Task: estimate the MACE-MPA-0 (machine-learned potential) result for CdMnS2 (Cm) (-0.5% biaxial strain in the (100) plane).
Answer: strain energy 0.291 meV/atom and avg. in-plane stress (+ = tension) -0.385 GPa

Q: What does EAM (force field) give for CoPtNi4 (No. 6)?
A: The VRH shear modulus G is 71.10 GPa, the E_VRH is 189.9 GPa, the ν_VRH is 0.335, the longitudinal sound velocity vl (polycrystalline) is 4.904 km/s, the transverse elastic wave velocity in the polycrystal is 2.441 km/s and the θD from the mean sound velocity is 363.0 K.

Task: estimate the PBEsol result for CuCd2GaS4 (No. 121).
Answer: theoretical smallest direct gap 0.585 eV

Task: estimate the MGGAC result for Na2InBiCl6 (R3) (on the lattice of Na2InBiBr6).
Answer: hole eff. mass (directional harmonic avg.) 1.149 m0

Q: What does r2SCAN+D3(BJ) give for PbCuSeF (No. 129)?
A: The hole eff. mass (directional harmonic avg.) is 0.919 m0.

Task: estimate the r2SCAN result for Y2NiPdSi (No. 44).
Answer: average volume per atom 19.0 Å³/atom

Q: What does r2SCAN give for Ba2Si3O8 (No. 4) (+1.5% biaxial strain in the (001) plane)?
A: The average volume per atom is 16.0 Å³/atom.
Experiment gives unstrained Ba2Si3O8 (P21) a volume of 15.67 Å³/atom (diffraction).

Q: What does HSE06 give for Cs2KMoBr6 (No. 225)?
A: The average volume per atom is 38.0 Å³/atom.

Q: What does BEEF-vdW give for ZrHfSnS6 (No. 156)?
A: The elastic modulus C13 is 5.14 GPa, the elastic modulus C33 is 19.96 GPa, the elastic modulus C44 is 3.89 GPa and the ν_VRH is 0.240.

Task: estimate the r2SCAN result for Ba4Ca2SnGeTe8 (No. 12).
Answer: cell parameter a 16.39 Å, unit cell dimension b 9.436 Å, lattice parameter c 9.483 Å, density ρ 5.109 g cm⁻³, average nearest-neighbor distance ⟨dNN⟩ 3.266 Å and conventional unit cell angle β 125.3 deg

Task: estimate the r2SCAN+D3(BJ) result for SrBi4O6Br2 (No. 139).
Answer: bulk elastic modulus 46 GPa

Q: What does PBEsol give for Li3BiO4 (No. 217) (on the lattice of Li3NbO4)?
A: The theoretical energy gap is 1.49 eV.

Q: What does HSE12 give for TiPt2Al (No. 123) (remark: without LO-TO splitting)?
A: The highest-frequency Γ mode without LO–TO splitting is 371 1/cm.

Q: What does rev-vdW-DF2 give for ScGe2BiTe5 (No. 156) (-3% biaxial strain in the (0001) plane)?
A: The average volume per atom is 28.6 Å³/atom.

Q: What does GFN1-xTB (tight binding) give for In2Al2NAs3 (Pmm2) (-2% uniaxial strain along [001]) (remark: doubtful: it relaxed to a cell whose proportions differ from the given one's by over 8%)?
A: The strain energy is -13.81 meV/atom and the applied uniaxial stress (σ > 0 for tension) is -0.099 GPa.

Q: What does PBEsol give for Ta5WCo4 (P4/mmm) (on the lattice of Ta5WMo4)?
A: The density of states within about 0.2 eV of the Fermi energy is 0.783 states/eV per atom, the spin polarisation of the electronic states near the Fermi level is 43.35 %, the VRH shear modulus G is 46.59 GPa, the E_VRH is 125.7 GPa, the elastic modulus C11 is 228.1 GPa and the elastic modulus C12 is 102.0 GPa.